r2SCAN+U run on FeO (space group No. 119) (remark: the magnetic order is undecided) finished: maximum atomic magnetic moment μ_max = 3.30 μ_B, saturation magnetisation μ_0M_s = 0.00 T; vs experimental value: FeO (Fm-3m): ordered moment = 4.03 μB (for Fe, for the composition Fe₀.₉₉O, at 8 K, by neutron diffraction, on a powder)
r2SCAN meta-GGA run on Fe3GaSb2 (space group No. 191) finished: crystal density = 7.53 g/cc, decomposition energy (negative if stable) = 196 meV per atom, cohesive energy E_c = 3.54 eV per atom, DOS at E_F = 0.45 per eV per atom
r2SCAN+U run on Ni2HfO4 (space group No. 14) finished: magnetic moment per atom = 0.00 μ_B/atom
r2SCAN+rVV10 run on LaTh2 (space group No. 164) finished: calculated band gap E_g = 0.00 eV
r2SCAN meta-GGA run on CaNiN2 (space group P4/mmm) finished: crystal density = 3.71 g/cc
r2SCAN meta-GGA run on ZnIn2SiN4 (space group No. 31) finished: crystal density = 6.18 g/cc, decomposition energy (negative if stable) = 36 meV per atom, cohesive energy E_c = 4.26 eV per atom
a test of r2SCAN+U+rVV10's magnetic order (no splitting calculated) run on K2MoBr6 (space group No. 128) finished: mean AM spin splitting at the HSE06 level = 0.000 eV
r2SCAN meta-GGA run on Hf10Rh4Zn (space group No. 139) finished: G = 63 GPa, Young's modulus (Y) = 165 GPa
r2SCAN meta-GGA run on ZnHfN (space group No. 129) finished: ΔE_f = -1.22 eV per atom
r2SCAN+rVV10 run on Cs2ErGaBr6 (space group No. 14) (remark: 4f moments left out) finished: magnetic moment per atom = 0.00 μ_B/atom
r2SCAN meta-GGA run on Mn3Ir13 (space group No. 166) finished: ΔE_f = -0.15 eV per atom
r2SCAN meta-GGA run on Mg2MnRuN4 (space group No. 8) finished: crystal density = 5.76 g/cc, decomposition energy (negative if stable) = 51 meV per atom, cohesive energy E_c = 4.58 eV per atom
r2SCAN meta-GGA run on PdSnF6 (space group R-3) finished: cell volume per atom = 14.1 Å³ per atom
r2SCAN meta-GGA run on LiLa2In3 (space group No. 191) finished: crystal density = 6.25 g/cc, decomposition energy (negative if stable) = 21 meV per atom, cohesive energy E_c = 3.37 eV per atom, DOS at E_F = 0.53 per eV per atom
r2SCAN meta-GGA run on Au2Al3Si5 (space group No. 63) finished: cell volume per atom = 19.5 Å³ per atom
r2SCAN+U run on ZnNi2O4 (space group I41/a) finished: ΔE_f = -1.22 eV per atom